Simulation summary

According to r2SCAN, Ca4Ga3Ge [Pmm2] has a theoretical density of 3.535 g/cc, an average distance from each atom to its closest neighbor of 2.871 angstrom, a lattice constant a of 4.215 angstrom, a b lattice parameter of 4.443 angstrom, a unit-cell edge length c of 11.09 angstrom and an average distance from the Ca site to its 7 nearest neighbors of 3.190 angstrom. According to SCAN+rVV10, MgZnS<sub>2</sub> [P3m1] has an average electron effective mass of 0.22 m_e. According to HSE06, HfTiC [P4/nmm] has a theoretical E<sub>gap</sub> of 0.00 eV. At the MS-PBEl level, ZrPdHg<sub>2</sub> [P4/mmm] shows a volume of 19.6 Å³/atom. According to WC, L12 Mn<sub>3</sub>Ge [Pm-3m] (+0.8% biaxial strain in the (111) plane) has a magnetic moment per atom of 1.77 μB per atom. Experimentally, unstrained Mn3Ge (D0_22, I4/mmm) has a saturation moment per atom of 0.23 μB (298 K, composition Mn3.4Ge). At the PBEsol level, Sc3Al [P4/mmm] (on the lattice of Pu3Al) shows a density of electronic states g(E) within roughly 0.4 eV on either side of the Fermi level of 1.449 states/eV per atom. According to HISS, Ti<sub>2</sub>Ni<sub>4</sub>ZnAl [P-3m1] (-3.6% uniaxial strain along [1-100]) has a volume of 12.7 Å³/atom. According to HSE03, Li<sub>4</sub>Sr<sub>4</sub>As<sub>3</sub>P [Pm] has a theoretical direct band gap of 1.600 eV. At the rVV10 level, InBiSe2 [R3m] shows a volume of 30.6 Å³/atom. At the r2SCAN level, Cr<sub>6</sub>Al<sub>2</sub>GaB<sub>6</sub> [C2/m] shows a density of electronic states g(E) within roughly 0.4 eV on either side of the Fermi level of 0.606 states/eV per atom. According to PBEsol, SbCr2AlO6 [R3] (remark: without LO-TO splitting) has a highest-frequency Γ mode without LO–TO splitting of 624 cm⁻¹. According to PBEsol, ZnSc<sub>2</sub>GeN<sub>4</sub> [I-42m] (remark: without LO-TO splitting) has a highest-frequency Γ mode without LO–TO splitting of 697 cm⁻¹. According to revTPSS, TlPbIBr<sub>2</sub> [Cmc2<sub>1</sub>] (on the lattice of CsPbIBr2) has a theoretical direct band gap of 2.868 eV. At the HSE06 level, Cd<sub>3</sub>SeTe<sub>2</sub> [P-3m1] (on the lattice of Sn3SeTe2) shows a theoretical E<sub>gap</sub> of 0.00 eV. At the r2SCAN level, chalcopyrite ZnGeAs2 [I-42d] (at 1 GPa) shows a volume of 22.2 Å³/atom. Experimentally, ZnGeAs2 (I-42d) at ambient pressure has a volume of 22.40 Å³/atom (diffraction). At the r2SCAN level, In<sub>3</sub>GaTe<sub>3</sub>Se [Cm] (+1.5% uniaxial strain along [010]) shows a maximum distance from Se to its first-shell neighbors of 3.015 angstrom and a ⟨ε<sub>⊥</sub>⟩ of -0.507 %. At the PET-MAD-S 1.6 (machine-learned potential) level, Ti<sub>3</sub>TaAl<sub>2</sub>N<sub>2</sub> [P-3m1] (-1.5% uniaxial strain along [11-20]) shows an E<sub>strained</sub> − E<sub>unstrained</sub> of 2.431 meV per atom and a uniaxial stress σ (positive in tension) of -3.821 GPa. At the LDA (VWN) level, SnSi<sub>2</sub>C<sub>2</sub> [R3m] shows a density of electronic states g(E) within roughly 0.2 eV on either side of the Fermi level of 0.135 states/eV per atom. At the SCAN level, NbRuAl [Amm2] shows a volume of 15.3 Å³/atom. At the MACE-MPA-0 (machine-learned potential) level, Ru<sub>3</sub>Mo<sub>3</sub>Ni<sub>2</sub> [P4mm] (on the lattice of W3Mo3Ni2) shows a stiffness matrix element C44 of 95.43 GPa, a polycrystalline Poisson's ratio ν (Hill average) of 0.309, an isotropic aggregate V<sub>P</sub> of 5.514 km/s, a polycrystalline transverse sound velocity of 2.897 km/s and a Debye temperature derived from elastic moduli of 395.0 K. According to HSE06+D3, C<sub>14</sub>H<sub>8</sub>Se<sub>2</sub> [Pbca] has a theoretical E<sub>gap</sub> of 3.43 eV. According to MACE-MPA-0 (machine-learned potential), Li<sub>2</sub>ReO<sub>3</sub> [R-3c] (remark: not the ground state) has a heat of formation of -1.72 eV per atom. At the r2SCAN+D3(BJ) level, TiSe2 [P63/mmc] shows a heat of formation of -1.17 eV per atom. At the G0W0+BSE level, cubic perovskite potassium cadmium trifluoride (on the lattice of RbCdF3) shows an electron–hole binding energy of the lowest direct excitonic state of 1.498 eV, a first bright exciton energy E<sub>X</sub> of 6.476 eV, a lowest photon energy hν with α ≥ 10 μm⁻¹ of 6.251 eV, a reflectance (589 nm) of 3.829 % and a 589 nm refractive index of 1.487. Experimentally, unstrained KCdF3 (Pnma) has a refractive index of 1.46 (at 589 nm).